With EAM (force field), we obtain for WPt5 (P-62m) (remark: without LO-TO splitting) a highest phonon wavenumber at q = 0 (without LO–TO splitting) of 148 1/cm.
With DFT-PBEsol, we obtain for O6Ta2Zn (P42/mnm, #136) (remark: without LO-TO splitting) a highest phonon wavenumber at q = 0 (without LO–TO splitting) of 874 1/cm.
With PET-MAD-S 1.6 (machine-learned potential), we obtain for Pb2Ru (I4/mcm, #140) (at 6 GPa) (remark: without LO-TO splitting) a highest phonon wavenumber at q = 0 (without LO–TO splitting) of 191 1/cm.
Calculations on NbSbZr (I4/mmm, #139) (-1% biaxial strain in the (100) plane) with PET-MAD-S 1.6 (machine-learned potential) (remark: without LO-TO splitting) yield a highest phonon wavenumber at q = 0 (without LO–TO splitting) of 219 1/cm.
Calculations on gamma-TeO2 (P212121) (-2.4% uniaxial strain along [100]) with DFT-r2SCAN (remark: without LO-TO splitting) yield a highest phonon wavenumber at q = 0 (without LO–TO splitting) of 813 1/cm. In the lab, TeO2 (P41212) shows a highest zone-centre phonon of 786 cm⁻¹ (at 85 K, by Raman scattering, on a single crystal).
Calculations on Al2LaNi2Sc (P-3m1, #164) with DFT-PBEsol (remark: without LO-TO splitting) yield a highest phonon wavenumber at q = 0 (without LO–TO splitting) of 334 1/cm.
With DFT-PBEsol, we obtain for ordered Ge0.5Si2.5N4 (F-43m, #216) (+1.6% uniaxial strain along [111]) (remark: without LO-TO splitting) a highest phonon wavenumber at q = 0 (without LO–TO splitting) of 944 1/cm.
Calculations on NiRhW6 (Pm-3, #200) with MACE-MPA-0 (machine-learned potential) (remark: without LO-TO splitting) yield a highest phonon wavenumber at q = 0 (without LO–TO splitting) of 158 1/cm.
Calculations on MoP3TaW (R3, #146) with DFT-r2SCAN (remark: without LO-TO splitting) yield a highest phonon wavenumber at q = 0 (without LO–TO splitting) of 406 1/cm.
Calculations on ordered Cd0.75Zn0.25Se (R3m, #160) with DFT-PBEsol (remark: without LO-TO splitting) yield a highest phonon wavenumber at q = 0 (without LO–TO splitting) of 221 1/cm.
Calculations on Ag4LaMg2Sr5 (I4/mmm, #139) with DFT-r2SCAN (remark: without LO-TO splitting) yield a highest phonon wavenumber at q = 0 (without LO–TO splitting) of 169 1/cm.
Calculations on Gd2BiO2 (I4/mmm) (+2% biaxial strain in the (001) plane) with CHGNet 0.3.0 (machine-learned potential) (remark: without LO-TO splitting) yield a highest phonon wavenumber at q = 0 (without LO–TO splitting) of 420 1/cm.
With DFT-r2SCAN, we obtain for AlAs4BGa2 (P-42m, #111) (remark: without LO-TO splitting) a highest phonon wavenumber at q = 0 (without LO–TO splitting) of 523 1/cm.
Calculations on ordered GaP0.8Sb0.2 (R3m, #160) (at 1.5 GPa) with SG4 (remark: without LO-TO splitting) yield a highest phonon wavenumber at q = 0 (without LO–TO splitting) of 377 1/cm.
With PET-OMat-S (machine-learned potential), we obtain for CuPt2Y (P4/mmm, #123) (on the lattice of YPt2Pd) (remark: without LO-TO splitting) a highest phonon wavenumber at q = 0 (without LO–TO splitting) of 192 1/cm.
With DFT-r2SCAN, we obtain for L21 Ni2SnTi (remark: without LO-TO splitting) a highest phonon wavenumber at q = 0 (without LO–TO splitting) of 221 1/cm.